Simulation summary

Formula  Symmetry  System  Method  Volume per atom [Å^3/atom]  expt.
Al2 N3 Sc1  P3m1  uniaxial [0001] strain of +3%  DFT (PBEsol)  12  -
Br3 Sc1  Pm-3m  -  MS2  37  -
B6 Nb1 V2  R-3m  -  DFT (PBE)  8  -
Pd  -  under 4 GPa  GFN1-xTB (tight binding)  15  Pd (Fm-3m) at ambient pressure: volume = 14.75 Å³/atom (diffraction)
hcp Zr  -  -  PW91  23  volume = 23.28 Å³/atom (diffraction)
Ni1 Sb1 Y1  F-43m  uniaxial [001] strain of -1.5%  DFT (LDA)  20  unstrained Ni1 Sb1 Y1 (F-43m): volume = 20.96 Å³/atom (diffraction)
zinc-blende InP  F-43m  -1.5% biaxial strain in the (001) plane  vdW-DF-C09  26  unstrained InP (F-43m): volume = 25.41 Å³/atom (diffraction)
O1 Zn1  -  -  DFT (PBE)  12  volume = 11.90 Å³/atom (298 K, diffraction)
Ni3Y2S2  R-3m  -  MACE-MPA-0 (machine-learned potential)  18  -
BeZnSeTe  R3m  -2% biaxial strain in the (0001) plane  PET-MAD-S 1.6 (machine-learned potential)  22  -
Ag  -  -  DFT (PBEsol)  17  volume = 17.05 Å³/atom (293 K, diffraction)
MoW3  Fm-3m  -  DFT (PBEsol)  16  -
hexagonal close-packed Zn  -  biaxial ε∥ = +3%, (11-20) plane  DFT (LDA)  14  unstrained Zn (P63/mmc): volume = 15.21 Å³/atom (diffraction)
Ni2 Ti3  P-3m1  -  DFT (PBE)  15  -
cubic ZrB  -  -  DFT (r2SCAN)  15  -
B1 In1 N2  P-4m2  biaxial ε∥ = -1%, (001) plane  PET-OMAD-S (machine-learned potential)  10  -
As1 K1 Mg1  P4/nmm  -  revTPSS  27  -
half-Heusler LuAuSn  -  -  WC  24  volume = 23.58 Å³/atom (diffraction)
Cu  -  under 3 GPa  MEAM (force field)  12  Cu (Fm-3m) at ambient pressure: volume = 11.81 Å³/atom (diffraction)
Al2 As1 Ga1 Sb2  I-4m2  -  PET-OMAD-S+D3(BJ) (machine-learned potential)  26  -
NiCoSi2  P4/mmm  -  DFT (PBEsol)  11  -
tetragonal TaNi3  -  -  EAM (force field)  12  volume = 12.26 Å³/atom (diffraction)
TaSiC2  P-4m2  -  vdW-DF-cx  12  -
SrCd2Ga2  I4/mmm  -  DFT (LDA)  22  -